Calculated properties

At the GGA-PBEsol level, B19 PdTi (No. 51) ((100)-plane biaxial strain: +2.4%) (remark: without LO-TO splitting) shows a highest zone-center phonon of 242 cm⁻¹.
At the r²SCAN level, TaAl₂C₃ (No. 164) (+2% (10-10) biaxial strain, out-of-plane dimension fixed) (remark: without LO-TO splitting) shows a highest zone-center phonon of 661 cm⁻¹.
According to PET-MAD-S 1.6 (machine-learned potential), Ag₂Zn₆B (No. 225) (remark: without LO-TO splitting) has a highest zone-center phonon of 523 cm⁻¹.
According to PET-MAD-S 1.6+D3(BJ) (machine-learned potential), AlInSb₂ (No. 115) (+1.6% (001) biaxial strain, out-of-plane dimension fixed) (remark: without LO-TO splitting) has a highest zone-center phonon of 312 cm⁻¹.
When MoSSe (Janus 2H-type monolayer, P3m1) is measured, the highest zone-centre phonon is 444 cm⁻¹ (monolayer, 10 K, Raman). At the rVV10 level, MoSSe (No. 8) ((100)-plane biaxial strain: +0.75%) (remark: without LO-TO splitting) shows a highest zone-center phonon of 407 cm⁻¹.
According to r²SCAN, Ag₂Ba₂AsSb (No. 187) (remark: without LO-TO splitting) has a highest zone-center phonon of 161 cm⁻¹.
At the r²SCAN level, Ru₂La₂GeSi (No. 99) (at 6 GPa) (remark: without LO-TO splitting) shows a highest zone-center phonon of 359 cm⁻¹.
According to GGA-PBEsol, CdHgMgS₃ (No. 44) (keeping the MgHgZnS₃ lattice) (remark: without LO-TO splitting) has a highest zone-center phonon of 401 cm⁻¹.
At the GGA-PBEsol level, CrMgO₄ (No. 63) (remark: without LO-TO splitting) shows a highest zone-center phonon of 1014 cm⁻¹.
According to r²SCAN, In₂Zn₂SrBa (No. 164) (remark: without LO-TO splitting) has a highest zone-center phonon of 147 cm⁻¹.
In experiments on CaO (Fm-3m), the highest zone-centre phonon is 311 cm⁻¹. At the GGA-PBEsol level, CaO (No. 194) (remark: without LO-TO splitting) shows a highest zone-center phonon of 381 cm⁻¹.
According to GGA-PBEsol, Pd₃K₂Se₄ (No. 69) (remark: without LO-TO splitting) has a highest zone-center phonon of 258 cm⁻¹.
At the r²SCAN level, Rb₂SCl₄IBr (No. 107) (remark: without LO-TO splitting) shows a highest zone-center phonon of 327 cm⁻¹.
According to r²SCAN, Mo₄NbTi (No. 216) (remark: without LO-TO splitting) has a highest zone-center phonon of 363 cm⁻¹.
According to HSE, PbPt₂Sc (No. 225) (remark: without LO-TO splitting) has a highest zone-center phonon of 184 cm⁻¹.
When NiSi (Pnma) is measured, the highest zone-centre phonon is 398 cm⁻¹ (film, Raman scattering at room temperature). At the HSE03 level, MnP-type NiSi (Pnma) (remark: without LO-TO splitting) shows a highest zone-center phonon of 421 cm⁻¹.